Simulation summary

| compound | space group | theory | result | experiment |
|---|---|---|---|---|
| Bi₇Pt₁₀O₂₄ | P1 | DFT (PBEsol) | volume 13 Å³/atom | - |
| CaB₂C₁₄ | Cmmm | DFT (r2SCAN) | share of the positive part of the expansion at 300 K that modes with a negative Grüneisen parameter cancel, by r2SCAN 11 %; mean linear thermal expansion at 300 K in the full quasi-harmonic approximation by r2SCAN 4.5 10⁻⁶/K | - |
| wurtzite GaP | - | hybrid DFT (HSE06) | computed band gap 2.2 eV | GaP (P63mc): band gap 2.19 eV (nanostructure, film, 10 K, photoluminescence excitation) |
| Li₂Ga₃AlAs₂Te₄ | P4̄m2 | DD-r2SCANH with spin-orbit coupling | computed band gap 1.7 eV | - |
| TiBr₂ | P6₃/mmc | HSE06+D3 | formation energy -1.3 eV/atom | TiBr2 (P-3m1): formation enthalpy -405.43 kJ/mol (powder, 298 K) |
| Zr₅TaN₅H₂ | R3m | DFT (r2SCAN) | volume 11 Å³/atom | - |
| Rb₂Sn₂S₃(301) surface | I2₁3 | r2SCAN+rVV10 | surface energy 0.3 J/m2 | - |
| Be₂SiS₄ | Pmn2₁ | r2SCAN+rVV10 with the gap of HSE06, with independent particles | highest principal long-wave refractive index 2.30; energy of the single oscillator that stands for its dispersion 7.8 eV | - |